r²SCAN predicts that the Sc<sub>6</sub>WN<sub>8</sub> (311) surface (space group Fm-3m, No. 225) has a surface energy of 2.05 J/m².

r2SCAN+rVV10 predicts that Sc<sub>6</sub>RuTe<sub>2</sub> (space group P-62m, No. 189) has a magnetic moment of 0.00 μB per atom.

r²SCAN predicts that Sr<sub>21</sub>Eu<sub>2</sub>O<sub>24</sub> (space group P2/m, No. 10) has a formation energy of -2.98 eV per atom.

r²SCAN predicts that Zr3Al8C8S2 (space group P-3m1) has a formation energy of -0.62 eV per atom.

r2SCAN+rVV10 predicts that Ba<sub>8</sub>La<sub>6</sub>H<sub>32</sub>Se (space group R-3, No. 148) has a formation energy of -0.75 eV per atom.

r2SCAN+rVV10 gives the (110) surface of Ru2ZrGe (space group Fm-3m) a surface energy of 2.41 J/m².

r²SCAN predicts that HfZr<sub>5</sub>N<sub>4</sub> (space group C2/m, No. 12) has a magnetic moment of 0.00 μB per atom.

r²SCAN predicts that GdGa<sub>18</sub>B<sub>5</sub>N<sub>24</sub> (space group P1, No. 1) has a bulk modulus of 203 GPa.

r2SCAN+rVV10 gives the (001) surface of HgSn15S16 (space group Cmc21) a surface energy of 0.26 J/m².

r²SCAN predicts that Ca6HgSn2Te9 (space group P-31m) has a formation energy of -1.29 eV per atom.

r²SCAN predicts that Zr3GeO8 (space group P-43m) (remark: without LO-TO splitting) has a highest zone-center phonon of 748 cm⁻¹.

r²SCAN predicts that BeSi<sub>3</sub>As<sub>2</sub> (space group Cmc2<sub>1</sub>, No. 36) has a volume of 19.4 Å³ per atom.

the study of doping limits (r2SCAN+rVV10, against HSE06's band edges) gives Li2ZnSnSe4 (space group I-4) a p-type doping limit above the valence-band top of 0.59 eV, a n-type doping limit below the conduction-band bottom of 0.73 eV and a lower doping limit of 0.59 eV.

r2SCAN+rVV10 gives Ba6Cd2As2S5 (space group R-3m) a formation energy of -1.90 eV per atom.

r²SCAN gives the (111) surface of Ta2Co2AlGe (space group P-4m2) a work function of 4.18 eV.

RPA on RPBE's orbitals, for r2SCAN+rVV10's lowest face gives La<sub>2</sub>Th (space group P-3m1, No. 164) a surface energy by the RPA of 0.78 J/m².

r²SCAN predicts that a (100) slab of ScIn<sub>7</sub>Ge<sub>7</sub>O<sub>24</sub>(CO<sub>4</sub>) (space group P1, No. 1) has a surface energy of 1.03 J/m².

r²SCAN gives ZrPd<sub>6</sub>Sn (space group Fm-3m, No. 225) a volume of 16.0 Å³ per atom.

r²SCAN predicts that LaBiW<sub>2</sub>O<sub>9</sub> (space group P2<sub>1</sub>/c, No. 14) (spin polarisation off) has a density of 8.04 g/cm³ and a cohesive energy of 6.15 eV/atom.

r2SCANh predicts that PbY8Ta3O21 (space group C2) has a theoretical band gap of 1.93 eV.

r²SCAN gives LiBC8 (space group C2/m) a mean surface energy of the equilibrium shape of 0.46 J/m², a share of the equilibrium shape on its main form of face of 87 %, a flatness of the equilibrium shape of 12.64, an elongation of the equilibrium shape of 1.02 and a sphericity of the equilibrium shape of 0.38.

r²SCAN gives the Zr<sub>19</sub>Te<sub>20</sub> (001) surface (space group Pm, No. 6) a surface energy of 0.87 J/m².

DD-RSH-CAM with spin-orbit coupling predicts that orthorhombic CaZrO<sub>3</sub> (space group Pnma, No. 62) has a theoretical excess of the least direct gap over the band gap by DD-RSH-CAM of 0.00 eV.

r²SCAN gives Y<sub>3</sub>SiN<sub>4</sub>H (space group I4/mcm, No. 140) a shear modulus of 117 GPa and a Young's modulus of 285 GPa.

r²SCAN gives Li<sub>2</sub>ZnSi<sub>2</sub>Te<sub>2</sub>Se<sub>4</sub> (space group P1, No. 1) a density of 4.12 g/cm³, an energy above competing phases of 62 meV/atom and a cohesive energy of 3.29 eV/atom.

RPA, on RPBE's structures predicts that the NiGaGe (201) surface (space group Cmce, No. 64) has an adsorption energy of CO in the RPA of -0.96 eV.

r2SCAN+rVV10 predicts that CuZn<sub>2</sub>AlTe<sub>4</sub> (space group I-42m, No. 121) has a density of 5.49 g/cm³, an energy above competing phases of -1 meV/atom and a cohesive energy of 3.11 eV/atom.

r²SCAN predicts that Sc<sub>2</sub>Ti<sub>3</sub>O<sub>9</sub> (space group C2/c, No. 15) has a density of 4.11 g/cm³, an energy above competing phases of 26 meV/atom and a cohesive energy of 6.90 eV/atom.

r2SCAN+U gives MoO<sub>3</sub>-II a volume of 13.0 Å³ per atom. Experiment gives MoO3 (Pnma) a volume of 12.69 Å³/atom (diffraction).

r2SCAN+rVV10 predicts that Rb<sub>4</sub>NaVWO<sub>4</sub>F<sub>8</sub> (space group Pmm2, No. 25) (spin polarisation off) has a formation energy of -2.92 eV per atom.

r2SCAN+rVV10 predicts that the (001) surface of CsIr2As2 (space group I4/mmm) (another cut) has a surface energy of 0.67 J/m².

r²SCAN predicts that YTi<sub>7</sub>N<sub>8</sub> (space group Fm-3m, No. 225) has a volume of 10.1 Å³ per atom.